We ran PET-OMat-S (machine-learned potential) on tetragonal Sb2Te3 (space group I41md) (remark: without LO-TO splitting) and found that its highest phonon wavenumber at q = 0 (without LO–TO splitting) is 154 1/cm. In experiments on Sb2Te3 (rhombohedral, R-3m), the highest zone-centre phonon is 165 cm⁻¹ (Raman spectroscopy).
We ran PET-MAD-S 1.6 (machine-learned potential) on La4Zn2Ga (space group R-3m) and found that its mean atomic volume is 29.2 Å^3/atom.